LaPdIn (P-62m): theory against experiment

Debye temperature. Calculations give 197 K with r²SCAN and 211.2 K with MACE-MPA-0 (machine-learned potential). In the lab it is 195 K (hexagonal ZrNiAl-type, ceramic, calorimetric, low-temperature specific heat).

Electron-phonon coupling. Calculations give 1.1 with linear response in r2SCAN. Measurements give 0.57 (polycrystal, by McMillan's formula, McMillan formula from Tc and calorimetric Debye temperature).

Lattice constant a. Calculations give 7.701 Å with r²SCAN and 7.751 Å with GGA-PBE. Experiment gives 7.738 Å (hexagonal ZrNiAl-type, 300 K, powder XRD) and 7.729 Å (Fe2P type).